Computed values

- hieratite (K2SiF6): r2SCAN0 mean atomic volume 14.3 Å³/atom [measured: volume = 14.99 Å³/atom (diffraction)]
- CaMgPb (Pnma): r²SCAN mean atomic volume 27.8 Å³/atom
- monoclinic double perovskite Sr2CrSbO6 (C2/m): r2SCAN+U mean atomic volume 12.2 Å³/atom
- Li4MoTc2O12 (Pnma): r²SCAN mean atomic volume 12.2 Å³/atom
- LiTeOF5 (C2/m): r2SCAN+D4 mean atomic volume 12.2 Å³/atom
- Lu2Co15Cu2 (C2/m): r²SCAN mean atomic volume 12.4 Å³/atom
- As4O9F2 (I4/m): r2SCAN+D4 mean atomic volume 13.4 Å³/atom
- Y3Ir2 (P4/mbm): r²SCAN mean atomic volume 22.8 Å³/atom
- YTa2B2 (Cmmm): r²SCAN mean atomic volume 15.0 Å³/atom
- Rb2FeCl6 (I4/mmm): GGA-PBE mean atomic volume 28.6 Å³/atom
- TaI3Br2 (P-1): r2SCAN+rVV10 mean atomic volume 36.1 Å³/atom
- NaBe2(BO3)F2 (P321): r²SCAN mean atomic volume 11.2 Å³/atom [measured: NaBe2(BO3)F2 (C2): volume = 10.66 Å³/atom (diffraction)]
- Ac2MgO4 (I4/mmm): r²SCAN mean atomic volume 16.1 Å³/atom
- Hf3Ir2Pt13Sn2 (P4mm): GGA-PBE mean atomic volume 16.4 Å³/atom
- MnTiF6 (R-3): r2SCAN+U mean atomic volume 14.0 Å³/atom
- MgCo6B6 (Cmmm): r²SCAN mean atomic volume 8.5 Å³/atom
- Li10Ca2O7 (P-3m1): r²SCAN mean atomic volume 9.3 Å³/atom
- Li3MnC (P3m1): r²SCAN mean atomic volume 15.2 Å³/atom
- Na3Fe4O7 (P1): r2SCAN+U mean atomic volume 13.3 Å³/atom
- CsNaBi3F11 (P1): GGA-PBE mean atomic volume 19.2 Å³/atom
- LiPd4P2 (Cmmm): r2SCAN+rVV10 mean atomic volume 15.1 Å³/atom
- YSc4N5 (I4/mmm): r²SCAN mean atomic volume 12.1 Å³/atom
- NaCuV2O6 (Immm): r²SCAN mean atomic volume 9.6 Å³/atom
- BeBrCl (Ima2): HSE mean atomic volume 31.8 Å³/atom